First-principles data

Task: estimate the r2SCAN result for Eu2NF2 (P4/nmm).
Answer: theoretical density 7.92 g/cm³, E_hull (compound itself excluded from the hull) 60 meV per atom, energy of cohesion 5.03 eV/atom and density of states at the Fermi energy 1.23 per eV per atom

Task: estimate the r2SCAN result for the Pt3Er5(112) surface (I4/mcm).
Answer: surface energy σ 1.1 J/m^2

Task: estimate the r2SCAN+rVV10 result for K3TlI4 (Pm-3m).
Answer: mean atomic volume 43 Å³ per atom

Task: estimate the VASP (PBEsol with hybrid band edges) result for WSe2:Nb ([Nb] = 10^20.6 cm⁻³, growth temperature 1100 °C, anion share 0.7) (remark: an upper limit).
Answer: common logarithm of the compensating charge per cubic centimetre 12

Task: estimate the HSE06 result for BiHg2O(BO3) (Cm).
Answer: calculated E_gap 2.6 eV

Task: estimate the r2SCAN+rVV10 result for SnCdCl6 (P312).
Answer: magnetic moment 0.0 μB/atom

Q: What does r2SCAN give for CuAcTe2 (P21/c)?
A: The mean atomic volume is 30 Å³ per atom.

Q: What does our DFT code (PBEsol) give for Si: the Si(001) surface with 2 Sn and 2 H added, structure 0763d7?
A: The energy relative to the starting structure is -1.96 eV.

Q: What does VASP (PBE) with frozen cores give for strained W–4Re (glide component −1%) (remark: counted from the easy core)?
A: The energy of the hard-core configuration is 151 meV per b.

Q: What does VASP (PBE) give for Ge on GaAs at −0.5% strain, anion first (remark: positive if it keeps its carrier in the second material)?
A: The VB offset is -0.244 eV and the conduction-band offset ΔEc is -0.229 eV.

Task: estimate the r2SCAN result for the (10-12) surface of SrBeSi (P63/mmc).
Answer: surface energy σ 1.0 J/m^2

Q: What does r2SCAN give for Chevrel phase Mo6CaS8?
A: The E_f is -1.0 eV/atom.

Task: estimate the r2SCAN result for Ni2Co2ScLu (Imm2).
Answer: theoretical density 9.00 g/cm³, E_hull (compound itself excluded from the hull) 44 meV per atom, energy of cohesion 4.85 eV/atom and density of states at the Fermi energy 0.73 per eV per atom

Q: What does the study of a defect (r2SCAN+rVV10, against HSE06's band edges) give for an interstitial hydrogen atom in MgLu2Te4 (Fd-3m)?
A: The defect formation energy (DFE) with EF at the center of the band gap, under defect-favoring growth conditions is 1.74 eV.

Q: What does r2SCAN give for Rh3Y2Li (R-3m)?
A: The mean atomic volume is 17 Å³ per atom.

Q: What does HSE06 give for Ba2PI (R-3m)?
A: The calculated E_gap is 1.9 eV.

Q: What does r2SCAN+rVV10 give for the boron dihydride(001) surface (I41) (remark: may be polar)?
A: The surface energy σ is 0.7 J/m^2.

Task: estimate the PBE result for Mo3BaP3 (P63/m).
Answer: theoretical density 5.68 g/cm³, E_hull (compound itself excluded from the hull) 148 meV per atom, energy of cohesion 5.03 eV/atom and density of states at the Fermi energy 0.74 per eV per atom

Q: What does VASP (PBEsol with hybrid band edges) give for CuI:S ([S] = 10^18.5 cm⁻³, growth temperature 350 °C, anion share 0.74)?
A: The log10 of the hole concentration in cm⁻³ is 19.11, the acceptor level above the valence band maximum is 0.327 eV, the common logarithm of the compensating charge per cubic centimetre is 18.46, the log₁₀ of the solubility C_sol in cm⁻³ is 18.35 and the solute supersaturation Δμ is 0.00963 eV.

Task: estimate the PET-OMAD, by classical dynamics result for Sc2Zn2Cu4S7 (R3m) (element: Cu, temperature: 600, vacancies: 0) (remark: an upper limit).
Answer: log₁₀ Dtr of Cu in the defect-free crystal at 600 K (uMLIP-MD, value or upper bound) -5.73 cm²/s

Task: estimate the r2SCAN result for TiHf2Si5As (Pmmn).
Answer: theoretical density 7.10 g/cm³, E_hull (compound itself excluded from the hull) 40 meV per atom, energy of cohesion 5.44 eV/atom and density of states at the Fermi energy 0.16 per eV per atom

Q: What does r2SCAN+rVV10 give for TaCoS4 (P21/m)?
A: The magnetic moment is 0.0 μB/atom.

Q: What does r2SCAN give for Ac3PtGe2 (Pnma)?
A: The theoretical density is 9.36 g/cm³ and the energy of cohesion is 4.96 eV/atom.

Task: estimate the DFT code (PBE-D4) result for the Si site in FER silica zeolite containing 4 Ge.
Answer: Eb(CH3CN) 72.4 kJ mol⁻¹, theoretical density 2.13 g/cm³ and Df 3.7 Å

Q: What does HSE06 give for cubic perovskite PaKO3?
A: The calculated E_gap is 5.0 eV.

Task: estimate the r2SCAN+rVV10 result for the rock salt lanthanum monoselenide(100) surface (Fm-3m).
Answer: work function 2.4 eV

Task: estimate the r2SCAN+rVV10 result for Sr2SiSe4 (P21).
Answer: magnetic moment 0.0 μB/atom

Task: estimate the rev-vdW-DF2 result for BePb6I14 (R3) (non-spin-polarized).
Answer: E_f -0.6 eV/atom

Q: What does our DFT code (PBE) give for Co Σ5(310) GB + B + Hf?
A: The EGB is -1.16 J/m^2, the work of separation is 4.83 J/m^2 and the expansion normal to the grain boundary is 1.20 Å.

Task: estimate the r2SCAN+rVV10 result for InOI (Pmmn).
Answer: magnetic moment 0.0 μB/atom

Q: What does r2SCAN+D4 give for LaTeBr (Pmmn)?
A: The E_f is -2.0 eV/atom.

Q: What does an estimate of Ce³⁺'s light (PBEsol ΔSCF and a learned potential's force constants) give for rhombohedral yttrium oxide fluoride (R-3m)?
A: The estimated Ce³⁺ Stokes shift is 0.12 eV and the estimated PL linewidth of each Ce(III) doublet component at T = 300 K is 149 meV.